Simulation summary

According to DFT (PBEsol), Ag1 Cu7 (Fm-3m, cubic) has an average volume per atom of 12.1 Å3/atom.
According to PET-MAD-S 1.6 (machine-learned potential), Mo1 N1 Zr1 (P4/nmm, tetragonal) has an average volume per atom of 13.5 Å3/atom.
According to DFT (PBEsol), ordered Ba0.5Ca0.5 (P4/mmm, tetragonal) has an average volume per atom of 49.6 Å3/atom.
At the r2SCAN+rVV10 level, Ir1 V4 (C2/m, monoclinic) shows an average volume per atom of 13.2 Å3/atom.
At the TM level, Pt4 Ru2 Sc3 Zr3 (I4/mmm, tetragonal) shows an average volume per atom of 17.6 Å3/atom.
According to DFT (PBEsol), MAX-phase Ti2GeC has an average volume per atom of 13.0 Å3/atom.
According to HISS, ordered SnS1.75Te0.25 (R3m, rhombohedral) has an average volume per atom of 24.4 Å3/atom.
At the DFT-LDA level, Ge7C (Cm) shows an average volume per atom of 18.9 Å3/atom.
According to PET-OMat-S (machine-learned potential), Cu2 P1 (Fm-3m, cubic) has an average volume per atom of 13.7 Å3/atom.
According to HISS+SOC, Be1 Hg3 S4 (P-43m, cubic) has an average volume per atom of 21.9 Å3/atom.
At the r2SCAN meta-GGA level, Ag1 Hf1 Zn4 (P6/mmm, hexagonal) shows an average volume per atom of 15.9 Å3/atom.
According to revTPSS, ruthenium monoboride (RuB) (Immm, orthorhombic) has an average volume per atom of 10.1 Å3/atom.
At the DFT (PBEsol) level, Ca2 Cd3 Se6 Sr1 (C2, monoclinic) shows an average volume per atom of 24.6 Å3/atom.
At the r2SCAN+D3(BJ) level, Ga3 Se2 Te1 (Cm, monoclinic) (biaxial ε∥ = -1%, (001) plane) shows an average volume per atom of 26.2 Å3/atom.
At the DFT (PBEsol) level, Cd1 Ge1 Na2 S4 (I-4, tetragonal) shows an average volume per atom of 24.5 Å3/atom.
According to rMS-RPBEl, N2 O1 Zr6 (P-31m, trigonal) has an average volume per atom of 16.4 Å3/atom.
According to SCAN+rVV10, Cu1 O1 Sc1 Te1 (P4/nmm, tetragonal) has an average volume per atom of 16.5 Å3/atom.
According to DFT (PBEsol), Cu2 Ga3 Ni1 Zr3 (P-62m, hexagonal) has an average volume per atom of 15.6 Å3/atom.
At the optB88-vdW level, Au1 P1 Sr2 (R3m, rhombohedral) shows an average volume per atom of 31.6 Å3/atom.
According to vdW-DF-cx, hydrogen bromide phase III (Cmc2_1, orthorhombic) (at 1 GPa) has an average volume per atom of 19.2 Å3/atom. When HBr (Cmc21) at ambient pressure is measured, the volume is 23.36 Å³/atom (diffraction).
At the SevenNet-0 (machine-learned potential) level, Pt3 Si2 Sr1 (P6/mmm, hexagonal) shows an average volume per atom of 18.2 Å3/atom.
At the PET-MAD-S 1.6 (machine-learned potential) level, ordered Ti2Mo0.5W0.5C2 (Pm, monoclinic) (biaxial ε∥ = -1.5%, (001) plane) shows an average volume per atom of 11.4 Å3/atom.
According to DFT (PBEsol), ordered GaAlSTe0.5Se1.5 (P1, triclinic) has an average volume per atom of 24.7 Å3/atom.
According to BEEF-vdW, Ca1 Ga3 Zn1 (I-4m2, tetragonal) has an average volume per atom of 20.3 Å3/atom.
According to PBE0, Hg2 Mg1 Se1 Te2 (P3m1, trigonal) has an average volume per atom of 32.7 Å3/atom.
According to PET-OMAD-S (machine-learned potential), Au1 K1 S1 (Pnma, orthorhombic) has an average volume per atom of 30.7 Å3/atom. Experiment gives Au1 K1 S1 (Cmcm) a volume of 26.89 Å³/atom (diffraction).
According to DFT (PBEsol), Pb2 S1 Se2 Sn1 (P-3m1, trigonal) has an average volume per atom of 26.8 Å3/atom.
At the r2SCAN+SOC level, Al5Bi2AsSb2 (R3m) shows an average volume per atom of 29.1 Å3/atom.
According to DFT (PBEsol), tetragonal lead(II) titanate (biaxial ε∥ = +1%, (100) plane) has an average volume per atom of 12.9 Å3/atom. Experimentally, unstrained PbTiO3 (P4mm) has a volume of 12.63 Å³/atom (diffraction).
At the HSE06 hybrid DFT level, Br5 Cl1 Cs2 Sn1 (I4mm, tetragonal) shows an average volume per atom of 37.8 Å3/atom.
At the r2SCAN meta-GGA level, ordered Sn0.5Ge0.5O2 (I-4m2, tetragonal) (at 10 GPa) shows an average volume per atom of 11.5 Å3/atom.
At the HSE06 hybrid DFT level, Cd1 Ga2 Hf1 (C2/m, monoclinic) shows an average volume per atom of 18.1 Å3/atom.